We ran SevenNet-l3i5 (machine-learned potential) on hexagonal ordered Na0.5Li0.5O (P6_3/mmc) and found that its V/N is 10.8 Å^3/atom.

We ran WC on orthorhombic Nb3TaC2N2 (Pmm2) (+1% biaxial strain in the (001) plane) and found that its N(E) within ~0.2 eV of EF is 0.564 states/eV per atom.

We ran PET-OMat-S (machine-learned potential) on rock-salt ScS (+3% biaxial strain in the (111) plane) and found that its softest optical mode frequency at q = 0 (negative if unstable) is 288.7 cm-1.

When orthorhombic PdGe (Pmma) is calculated with PET-OMat-S (machine-learned potential) (remark: doubtful: it relaxed to a cell whose proportions differ from the given one's by over 8%), the V/N is 18.0 Å^3/atom. Experiment gives PdGe (Pnma) a volume of 15.75 Å³/atom (diffraction).